Simulation summary

CdIn2SnP4 (space group I-4, #82) by evGW0 from r2SCAN => E_g^dir (evGW₀) 1.24 eV
TlInS2 (space group C2/c) by evGW0 from r2SCAN => E_g^dir (evGW₀) 2.71 eV [observed: smallest direct gap = 2.28 eV (monoclinic layered, 300 K, optical measurements)]
LiTaIrGa (space group F-43m) by evGW0 from r2SCAN => E_g^dir (evGW₀) 1.97 eV
OsInGa2 (space group Pmn2_1, #31) by evGW0 from r2SCAN => E_g^dir (evGW₀) 1.26 eV
LaAgOSe (space group P4/nmm, #129) by evGW0 from r2SCAN => E_g^dir (evGW₀) 2.50 eV
(N2)(N2O4) (space group P2_1/c, #14) by evGW0 from r2SCAN => E_g^dir (evGW₀) 7.70 eV
Ge3F8 (space group P2_1/c, #14) by evGW0 from r2SCAN => E_g^dir (evGW₀) 8.18 eV
RuTeSe (space group P2_13, #198) by evGW0 from r2SCAN => E_g^dir (evGW₀) 0.67 eV
La4O4TeSe (space group P-3m1) by evGW0 from r2SCAN => E_g^dir (evGW₀) 3.40 eV
MgAl2SnP4 (space group I-4, #82) by evGW0 from r2SCAN => E_g^dir (evGW₀) 2.58 eV
Ti2Fe4GeSi (space group P4/mmm, #123) by evGW0 from r2SCAN => E_g^dir (evGW₀) 0.73 eV
Al2Si2B2O5N2(PO4)(OH) (space group P1, #1) by evGW0 from r2SCAN => E_g^dir (evGW₀) 7.27 eV